formula & symmetry & case & experiment & method & remark & result \\
\hline
CaYCu4 & F-43m & - & - & DFT (r2SCAN) & - & density ρ 6.278 g/cm3; mean nearest-neighbour distance 2.760 angstrom; lattice parameter a 7.401 angstrom; mean bond length between the Ca site and its 16 nearest neighbours 3.102 angstrom \\
B27 TiSi & - & - & formation enthalpy -39.2 kcal/mol (298 K) & PET-OMAD-S (machine-learned potential) & - & E_f -0.86 eV per atom \\
rhombohedral NbKO3 & - & biaxially strained by +2% in the (0001) plane, cell otherwise fixed & - & DFT (PBEsol) & - & energy relative to the unstrained structure 9.657 meV/atom; average of the two in-plane principal stresses (tension taken as positive) 5.611 GPa \\
Al3Ga2P2N3 & R3m & - & - & PET-MAD-S 1.6 (machine-learned potential) & - & modulus of rigidity (Hill average) 69.30 GPa; polycrystalline Young's modulus (Hill) 175.4 GPa; C11 208.8 GPa; C12 60.03 GPa; C13 74.54 GPa; C33 305.6 GPa \\
Cu2TaTi & Fm-3m & - & - & DFT (PBEsol) & without LO-TO splitting & highest optical phonon frequency at Γ 237 1/cm \\
Zn2Mg2S3Te & P3m1 & - & - & hybrid DFT (HSE06) & - & calculated VBM–CBM gap 1.13 eV \\
Al4NiLaGe2 & R-3m & - & - & optPBE-vdW & - & volume 19.9 Å³/atom \\
Sr2CuO2F2 & I4/mmm & - & - & hybrid DFT (HSE06) & without LO-TO splitting & highest optical phonon frequency at Γ 467 1/cm \\
Ca5SrAs3At3 & Cm & under 6 GPa pressure & - & DFT (r2SCAN) & - & low-frequency dielectric constant 10.2 \\
MnPt & P4/mmm & - & volume 13.79 Å³/atom (diffraction) & MACE-MPA-0 (machine-learned potential) & - & volume 15.0 Å³/atom \\
TaCrSrBaO6 & F-43m & under 4 GPa pressure & - & hybrid DFT (HSE06) & not the ground state & lowest zone-center optical phonon frequency (negative if imaginary) 82.80 1/cm \\
Sr2Ba2P2O & I4/mmm & - & - & DD-r²SCANH & - & calculated minimum direct band gap 1.600 eV \\
Sn9Si & I-4 & - & - & MACE-MPA-0 (machine-learned potential) & - & volume 33.7 Å³/atom \\
Au2Nb3Ta & Amm2 & - & - & HISS & - & mean density of states in a window of roughly ±0.2 eV centred on E_F 0.452 states/eV per atom \\
Sb2GaN2As & P3m1 & - & - & DFT (r2SCAN) & - & density ρ 6.093 g/cm3; mean nearest-neighbour distance 2.176 angstrom; lattice parameter a 4.033 angstrom; length of lattice vector c 8.054 angstrom; mean first-shell distance at the Sb site 2.312 angstrom \\
WMoNaCs3O8 & P3m1 & - & - & PET-OMat-S (machine-learned potential) & without LO-TO splitting & highest optical phonon frequency at Γ 878 1/cm \\
InAlLa2O6 & R-3 & - & - & DFT (PBEsol) & - & volume 12.3 Å³/atom \\
Mo5W2Ta & I4/mmm & - & - & DFT (r2SCAN) & - & volume 16.0 Å³/atom \\
Al2In2SbAs3 & P-4m2 & ε_[001] = -0.75%, uniaxial & - & MACE-MPA-0 (machine-learned potential) & - & volume 27.6 Å³/atom \\
PbBaSe3 & C2/m & - & - & HSEsol & - & calculated VBM–CBM gap 0.83 eV \\
GaAuZr2 & P4/mmm & - & - & PET-OMat-S (machine-learned potential) & - & lowest zone-center optical phonon frequency (negative if imaginary) 85.26 1/cm \\
AlHf4PC2 & P-6m2 & - & - & DFT (r2SCAN) & - & volume 15.9 Å³/atom \\
InCuSe2 & R3m & - & - & DFT (r2SCAN) & - & mean density of states in a window of roughly ±0.2 eV centred on E_F 0.091 states/eV per atom \\
CaAuSb & P63mc & +1.2% uniaxial strain along [1-100] & - & PET-OMat-S (machine-learned potential) & - & energy relative to the unstrained structure 0.783 meV/atom; uniaxial stress (tension positive) 0.825 GPa \\
γ-MoC & P-6m2 & -1% biaxial strain in the (0001) plane & - & PBEsol+DMFT & - & largest screened d-shell local moment in the paramagnetic phase 0.065 μB; largest instantaneous d-electron local moment 1.702 μB; m*/m_band 1.059 \\
Ge2SSeTe2 & P3m1 & on the lattice of Hf2SSeTe2 & - & rVV10 & - & mean nearest-neighbour distance 2.778 angstrom; mean first-shell distance at the Ge site 2.877 angstrom \\
YScO3 & R-3 & - & YScO3 (amorphous): band gap 6.0 eV (film) & DFT (PBEsol) & - & calculated VBM–CBM gap 4.43 eV \\
Hf2SnSiO8 & C2/m & - & - & hybrid DFT (HSE06) & - & effective mass of electrons 0.41 m_0 \\
Sc2SrO4 & Ama2 & (010) in-plane biaxial strain of +1% & - & DFT (PBEsol) & without LO-TO splitting & highest optical phonon frequency at Γ 722 1/cm \\
Co4N & Pm-3m & +1.6% biaxial strain in the (001) plane & - & r²SCAN+rVV10 & - & volume 10.3 Å³/atom \\
anticotunnite Li2O & - & biaxially strained by +2.4% in the (001) plane, cell otherwise fixed & - & DFT (PBEsol) & - & calculated minimum direct band gap 5.286 eV \\
ZnAuCuZr & F-43m & - & - & MACE-MPA-0 (machine-learned potential) & - & lowest zone-center optical phonon frequency (negative if imaginary) 95.13 1/cm \\